Simulation summary

VOF₃ in P2₁/c was studied in r²SCAN+rVV10, where its calculated direct gap E_g^dir equals 3.24 eV.

ZnPtF₆ in R3̄ was studied in r2SCAN, where its calculated direct gap E_g^dir equals 2.71 eV and its calculated band gap in the presence of spin-orbit coupling equals 2.60 eV.

In₂TeO₆ in P321 was studied in r2SCAN, where its calculated direct gap E_g^dir equals 2.06 eV and its calculated band gap in the presence of spin-orbit coupling equals 2.05 eV.

Within r²SCAN+rVV10, Cu₂MoO₄(SeO₃) in P2₁/c is found to have a calculated direct gap E_g^dir of 1.22 eV.

Within r²SCAN+rVV10, Y(NO₃)₃ in P2₁/c is found to have a calculated direct gap E_g^dir of 3.91 eV.

Within r²SCAN+U, SrNiF₆ in R3̄m is found to have a calculated direct gap E_g^dir of 2.27 eV.

CaAl2Si2-type BaMg2As2 in P-3m1 was studied in r²SCAN+rVV10, where its calculated direct gap E_g^dir equals 2.03 eV.

Within r2SCAN, KHfS2F in P21/m is found to have a calculated direct gap E_g^dir of 2.19 eV and a calculated band gap in the presence of spin-orbit coupling of 2.19 eV.

monoclinic InNbO₄ was studied in r2SCAN, where its calculated direct gap E_g^dir equals 3.88 eV.

Bi₂MoO₆ in Pca2₁ was studied in r2SCAN, where its calculated direct gap E_g^dir equals 2.43 eV and its calculated band gap in the presence of spin-orbit coupling equals 2.39 eV. Measurements on Bi2MoO6 (Pca21) find a band gap of 2.6 eV (photocatalyst sample).

Within r2SCAN, ZnGaON in Pca21 is found to have a calculated direct gap E_g^dir of 1.72 eV.

Within r²SCAN+rVV10, MoTeSe in P3̄m1 is found to have a calculated direct gap E_g^dir of 1.30 eV and a calculated band gap in the presence of spin-orbit coupling of 0.59 eV.

Within r2SCAN, Sr₂GeO₄ in Fddd is found to have a calculated direct gap E_g^dir of 4.29 eV.

Within r2SCAN, Sr3Ga2P4 in C2/c is found to have a calculated direct gap E_g^dir of 1.52 eV.

Pb₂CeCl₈ in C2/m was studied in r²SCAN+rVV10, where its calculated direct gap E_g^dir equals 1.38 eV and its calculated band gap in the presence of spin-orbit coupling equals 1.31 eV.

Within r²SCAN+rVV10, Tl2SeO3 in C2/m is found to have a calculated direct gap E_g^dir of 3.05 eV and a calculated band gap in the presence of spin-orbit coupling of 2.46 eV.

InSnBr4Cl in C2/m was studied in r²SCAN+rVV10, where its calculated direct gap E_g^dir equals 2.78 eV and its calculated band gap in the presence of spin-orbit coupling equals 2.72 eV.

Within r2SCAN, wurtzite ZnS is found to have a calculated direct gap E_g^dir of 2.78 eV. Experimentally, ZnS (P63mc) has a band gap of 3.91 eV (2H, 2 K, gap at Gamma).

wurtzite InP was studied in r²SCAN+rVV10, where its calculated direct gap E_g^dir equals 1.13 eV. Measurements on InP (P63mc) find a band gap of 1.42 eV (nanostructure, 300 K, photoluminescence).

Sr3Fe3SbSi2O14 in P321 was studied in r²SCAN+U, where its calculated direct gap E_g^dir equals 3.21 eV and its calculated band gap in the presence of spin-orbit coupling equals 2.98 eV.

Within r²SCAN+rVV10, Ba₆Se₅S in C2/m is found to have a calculated direct gap E_g^dir of 2.51 eV.

palmierite-type Ba₃Nb₂O₈ was studied in r2SCAN, where its calculated direct gap E_g^dir equals 5.39 eV.

Within r2SCAN, brannerite-type MgV₂O₆ in C2/m is found to have a calculated direct gap E_g^dir of 3.01 eV.

Ti(SeO₃)₂ in R3 was studied in r²SCAN+rVV10, where its calculated direct gap E_g^dir equals 3.00 eV.